Crystal	Symmetry	System	experimental value	Method	Remark	Result
HfZr3O8	I-42m	+2% uniaxial strain along [110]	-	DFT-PBEsol	-	unit cell dimension a 5.085 angstrom; unit-cell edge length c 10.32 angstrom; density 7.221 g/cc; mean nearest-neighbour distance 2.071 angstrom; minimum first-shell distance around O 2.060 angstrom; distance from oxygen to the furthest atom in its first coordination sphere 2.094 angstrom
ScTaInC	P-6m2, #187	-	-	PET-OMat-S (machine-learned potential)	-	formation energy -0.56 eV/atom
Na2HCl	R-3m	-2.4% biaxial strain in the (0001) plane, other dimensions held	-	DFT-PBEsol	-	theoretical direct gap Eg,dir 4.119 eV
Cu2Se (copper(I) selenide)	F-43m, #216	-	Cu2Se (fluorite, Fm-3m): band gap 1.2 eV (300 K, direct, uncertain)	DFT-PBE	-	theoretical Eg 0.00 eV
In3As2Sb	Cm, #8	Cm atomic arrangement with 50% mixed pairs	-	MACE-MPA-0 (machine-learned potential)	-	formation energy -0.19 eV/atom
InGaN2	P3m1, #156	+2% uniaxial strain parallel to [11-20]	-	DFT-PBE	-	energy relative to the unstrained structure 3.064 meV atom⁻¹; σ (uniaxial, tension positive) 3.569 GPa
HfZrTi2O8	Pmm2, #25	+2.4% uniaxial strain parallel to [001]	-	DFT-PBEsol	-	distance from oxygen to the furthest atom in its first coordination sphere 2.203 angstrom; average strain perpendicular to the loading direction -0.746 %
Al5P3As2	R3m, #160	-	-	DFT-PBE	-	hole effective mass (harmonic mean over directions) 0.346 m_0
H2PbAlO2F3	P-1, #2	biaxially strained by -2.4% in the (001) plane	-	HSE06@PBE	-	theoretical direct gap Eg,dir 5.929 eV
NbTa3Si4	Pmmm, #47	-	-	DFT-PBEsol	-	mean atomic volume 15.4 Å³/atom
L12 Fe3Pt	Pm-3m, #221	-	-	EAM (force field)	without LO-TO splitting	ω_max(Γ) 262 cm⁻¹
Rb2LiBiCl6	P4/mmm	-	-	DFT-PBE	-	hole effective mass (harmonic mean over directions) 2.107 m_0; polycrystalline shear modulus in the Voigt-Reuss-Hill approximation 9.59 GPa; Hill-averaged Young's modulus 24.69 GPa; elastic constant C11 60.43 GPa; elastic constant C12 8.47 GPa
Sr2PbSnO6	P4/mmm	at 5 GPa	-	DFT (r2SCAN)	-	mean atomic volume 13.9 Å³/atom
aktashite (Cu6Hg3As4S12)	-	uniaxial strain ∥ [0001]: +3%, transverse dimensions constant	-	DFT-PBE	-	theoretical direct gap Eg,dir 0.310 eV
Sr3CdIrO6	R-3c, #167	biaxially strained by -1.6% in the (0001) plane	-	DFT (LDA)	-	theoretical Eg 0.00 eV
Cs3AuS	P63/mmc, #194	-	-	rSCAN	-	hole effective mass (harmonic mean over directions) 3.581 m_0
InGaO3	R32	R3 order with 75% unlike pairs	InGaO3 (β-Ga2O3 type, C2/m): band gap 3.3 eV (approximate)	PBEsol+D3	-	theoretical Eg 1.30 eV
AgMgAuSn	F-43m, #216	lattice fixed to that of LiMgAuSn	-	DFT-PBEsol	-	density of electronic states g(E) within roughly 0.2 eV on either side of the Fermi level 0.287 states/eV per atom; ⟨vF⟩ 8.821 10⁵ m/s
α-mercury sulfide	-	biaxially strained by -3% in the (0001) plane	unstrained HgS (P3121): highest zone-centre phonon 342 cm⁻¹ (Raman and infrared spectroscopy)	revPBE+D3(BJ)	without LO-TO splitting	ω_max(Γ) 309 cm⁻¹
cubic CsGeI3	Pm-3m	-	-	AM05	-	formation energy -1.17 eV/atom
SrV2P4O14	P-1	-	-	DFT-PBEsol	-	unit cell dimension a 4.808 angstrom; length of lattice vector b 7.122 angstrom; unit-cell edge length c 7.828 angstrom; density 3.479 g/cc; mean nearest-neighbour distance 1.615 angstrom; minimum first-shell distance around V 1.930 angstrom
IrRhCo2	Cm	+2% uniaxial strain along [010], other dimensions held	-	optB86b-vdW	-	magnetic moment per atom 0.62 μ_B/atom
ZrSnS4	-	sheet	-	DFT (r2SCAN)	-	E_vac − E_CBM 6.25 eV
CoAuSi2	Pmn21, #31	-	-	DFT-PBEsol	doubtful: it includes the strain energy of another functional's geometry	formation energy -0.19 eV/atom